Calculated properties

| Formula | Symmetry | Case | Theory | Remark | Result | experimental value |
|---|---|---|---|---|---|---|
| tetragonal LaRh2P2 | I4/mmm, tetragonal | - | WC | - | computed E_g 0.00 eV | - |
| cubic ScNiCoIn | F-43m, cubic | on the lattice of ScIrCoIn | r²SCAN | - | density of states within about 0.2 eV of the Fermi energy 0.365 states/eV per atom; average Fermi velocity 5.222 10⁵ m/s; spin polarization P close to the Fermi level 35.02 %; maximum site-projected spin moment 1.456 μB | - |
| Cd2HgS3 | P63mc | - | HSE06 | without LO-TO splitting | highest phonon wavenumber at q = 0 (without LO–TO splitting) 294 cm^-1 | - |
| TiZr2MoN4 | P3m1 | on the lattice of TiNb2MoN4 | HSEsol | - | computed E_g 0.00 eV | - |
| TaAl2W6Ti3 | Imm2 | - | EAM (force field) | doubtful: it relaxed to a cell whose proportions differ from the given one's by over 8% | speed of sound (shear waves, polycrystal) 2.573 km s⁻¹; θ_D from the mean sound velocity 334.9 K | - |
| B2PSb | R3m | +1.5% biaxial strain in the (11-20) plane | PBEsol+D3 | - | energy difference ΔE with respect to the unstrained lattice 6.710 meV atom⁻¹; half-trace of the in-plane stress tensor (compression negative) 4.618 GPa | - |
| tetragonal NbIrCo2 | P4/mmm, tetragonal | +0.8% biaxial strain in the (110) plane | PET-OMat-S (machine-learned potential) | - | cell volume per atom 13.4 Å³ per atom | - |
| LaTi2Ir3 | P4/mmm | - | HSE06 | - | lowest zone-centre optic mode frequency (negative when imaginary) 74.76 cm^-1 | - |
| 3R-silver gallium oxide | - | -1% uniaxial strain along [11-20] | HSE06 | - | cell volume per atom 12.0 Å³ per atom | unstrained AgGaO2 (Pna21): volume 13.59 Å³/atom (293 K, diffraction) |
| cubic CaMgLa2 | Fm-3m, cubic | - | HSE06 | - | bulk modulus B_0 28 GPa | - |
| orthorhombic barium zirconium sulfide (BaZrS3) | Cmmm, orthorhombic | - | r²SCAN | without LO-TO splitting | highest phonon wavenumber at q = 0 (without LO–TO splitting) 382 cm^-1 | - |
| tetragonal Ga2GeTe | I-42d, tetragonal | - | HSEsol+SOC | - | computed E_g 0.92 eV | - |
| orthorhombic YRhAuAg | Pmmm, orthorhombic | - | MACE-MPA-0 (machine-learned potential) | without LO-TO splitting | highest phonon wavenumber at q = 0 (without LO–TO splitting) 178 cm^-1 | - |
| cubic ordered PdAl0.5In1.5 | Pn-3m, cubic | - | r²SCAN | - | computed E_g 0.00 eV | - |
| trigonal TaWSe3Te | P3m1, trigonal | - | r2SCAN+D3(BJ) | - | lowest zone-centre optic mode frequency (negative when imaginary) 19.99 cm^-1 | - |
| rhombohedral CaMnSi2O6 | R-3, rhombohedral | -1% uniaxial strain along [11-20] | rigid-ion Morse (force field) | - | energy difference ΔE with respect to the unstrained lattice 0.504 meV atom⁻¹; uniaxial normal stress (compression negative) -1.288 GPa | - |